Formula & Space group & Case & Method & Remark & Bulk modulus B0 [GPa] & measured \\
\hline
ZnCuO₂ & Ima2, no. 46 & - & SevenNet-0 (machine-learned potential) & - & 131 & - \\
ordered Mg₀.₅Zn₀.₅F₂ & Cmmm, no. 65 & - & PBE & - & 96 & - \\
PtAl7 & Pmmm & - & MACE-MPA-0 (machine-learned potential) & - & 103 & - \\
B2 IrAl & - & - & PBEsol & - & 248 & - \\
SnCSi₆ & R3m, no. 160 & - & GFN1-xTB (tight binding) & - & 98 & - \\
Ti₄CN₃ & C2/m, no. 12 & - & PET-MAD-S 1.6 (machine-learned potential) & - & 255 & - \\
Hf₂LaNaO₆ & Fm3̄m, no. 225 & at 12 GPa & r2SCAN & - & 231 & - \\
Sn₂Cu₃Ni₃ & Amm2, no. 38 & - & MACE-MPA-0 (machine-learned potential) & - & 131 & - \\
ZB InP & - & - & GFN1-xTB (tight binding) & - & 68 & bulk modulus = 71.1 GPa (zincblende, ultrasonic) \\
ordered InP₀.₇₅Sb₀.₂₅ & R3m, no. 160 & - & PET-OMAD-S (machine-learned potential) & - & 56 & - \\
Co₃RuLi₄O₈ & R3̄m, no. 166 & - & CHGNet 0.3.0 (machine-learned potential) & - & 103 & - \\
ordered Zr₀.₅Ti₀.₅CoAs & P4̄m2, no. 115 & - & LDA & - & 184 & - \\
Fe4Pt5Ni7 & P-4m2 & - & EAM (force field) & - & 192 & - \\
YGa2InN4 & P2/m & - & PET-MAD-S 1.6 (machine-learned potential) & - & 195 & - \\
ordered InP₀.₂₅As₀.₇₅ & Cmm2, no. 35 & - & PET-OMAD-S+D3(BJ) (machine-learned potential) & - & 62 & - \\
pyrite-type RuO₂ & - & - & PBEsol & - & 314 & bulk modulus = 399 GPa (cubic Pa-3) \\
Au & Fm3̄m, no. 225 & - & revPBE & - & 125 & bulk modulus = 167 GPa (fcc, ultrasonic) \\
LuLaS₃ & P2₁/m, no. 11 & - & MACE-MPA-0+D3(BJ) (machine-learned potential) & - & 55 & - \\
Mg₂Ca₃ & P4/mbm, no. 127 & - & SevenNet-l3i5 (machine-learned potential) & doubtful: it relaxed to a cell whose proportions differ from the given one's by over 8% & 25 & - \\
L12 Zn₃Nb & Pm3̄m, no. 221 & - & PBE & - & 127 & - \\
LiGaS2 & P3m1 & - & LDA & - & 48 & - \\
AlGa₅NAs₅ & Pm, no. 6 & - & GFN1-xTB (tight binding) & - & 61 & - \\
ordered ZnTe₀.₂₅Se₀.₇₅ & P4̄3m, no. 215 & - & r2SCAN+D3(BJ) & - & 64 & - \\
ordered In₀.₇₅Al₀.₂₅Sb & P3m1, no. 156 & - & PET-OMAD-S (machine-learned potential) & - & 43 & - \\
CsCl-type CoHf & - & - & PBE & not the ground state & 163 & - \\
antiperovskite AuRb₃O & Pm3̄m, no. 221 & - & SCAN & - & 19 & - \\
MgKAs & P4/nmm, no. 129 & - & PET-OMat-S (machine-learned potential) & - & 26 & - \\
In₆ZrBa & P4/mmm, no. 123 & - & PET-MAD-S 1.6 (machine-learned potential) & - & 49 & - \\
ordered Mg₁.₅Zn₁.₅Ga₂N₄ & C2, no. 5 & - & PET-OMat-S (machine-learned potential) & - & 92 & - \\
Cu₃CdS₄ & P3m1, no. 156 & - & SevenNet-0 (machine-learned potential) & - & 73 & - \\
AlGaYN₃ & P1, no. 1 & - & PET-OMAD-S (machine-learned potential) & - & 161 & - \\
body-centered cubic Pd & - & - & EAM (force field) & doubtful: the cell is unstable against strain in DFT & 196 & Pd (fcc, Fm-3m): bulk modulus = 184 GPa \\